## K2Al2Sb2O7 (P-3m1)
r2SCAN results
formation energy: -2.3 eV/atom

## Na3SbTe3 (P213)
r2SCAN results
formation energy: -0.8 eV/atom

## Ca2Mn3O8 (C2/m)
r2SCAN results
formation energy: -2.5 eV/atom

## N-melilite (Y2Si3O3N4)
r2SCAN results
formation energy: -2.3 eV/atom

## BaSr2O3 (P-3m1)
r2SCAN results
formation energy: -2.9 eV/atom

## Co3GaGe2 (P6/mmm)
r2SCAN results
formation energy: -0.1 eV/atom

## Hf3ZrO8 (P1)
HSE06 results
formation energy: -3.6 eV/atom

## Al5TaN6 (C2/m)
r2SCAN results
formation energy: -1.1 eV/atom

## Bi2MgTiO6 (R3)
r²SCAN+rVV10 results
formation energy: -2.3 eV/atom

## Ca3SiBr2 (C2/m)
r2SCAN results
formation energy: -1.4 eV/atom

## MgTiN2 (R-3m)
r2SCAN results
formation energy: -1.6 eV/atom

## CsLiSO3·2H2O (Cm)
r2SCAN results
formation energy: -1.5 eV/atom

## Nb5Ga3 (I4/mcm), spin-paired calculation
r2SCAN results
formation energy: -0.4 eV/atom
experiment: Nb5Ga3 (I4/mcm): formation enthalpy -212 kJ/mol (give or take 0.018, by direct synthesis calorimetry)

## Ni7PdSi8 (P-1)
r2SCAN results
formation energy: -0.5 eV/atom

## Li2SrSiTe4 (I-42m)
r2SCAN results
formation energy: -1.0 eV/atom

## CeMgPt (P-62m)
r²SCAN+rVV10 results
formation energy: -0.9 eV/atom

## AgBiBr4 (P2/m)
r²SCAN+rVV10 results
formation energy: -0.7 eV/atom

## MnFeAl4 (P4/mmm), spin-paired calculation
r2SCAN results
formation energy: -0.2 eV/atom

## monoclinic scandium oxide fluoride
r2SCAN results
formation energy: -4.1 eV/atom

## ThRhAl (P-62m)
r2SCAN results
formation energy: -0.9 eV/atom

## Rb2Cu2Cl5 (Pnma)
HSE06 results
formation energy: -1.3 eV/atom

## Cu4Mo5O17 (P-1)
r²SCAN+U results
formation energy: -1.6 eV/atom

## Pt2ZrIn (P63/mmc)
r2SCAN results
formation energy: -1.0 eV/atom

## Cr5BeB4 (P4/m)
r2SCAN results
formation energy: -0.4 eV/atom